## orthorhombic VS (space group Pnma), +1% biaxial strain in the (001) plane
AM05 results
volume: 13.1 Å³ per atom
experimental value: unstrained VS (Pnma): volume = 14.11 Å³/atom (diffraction)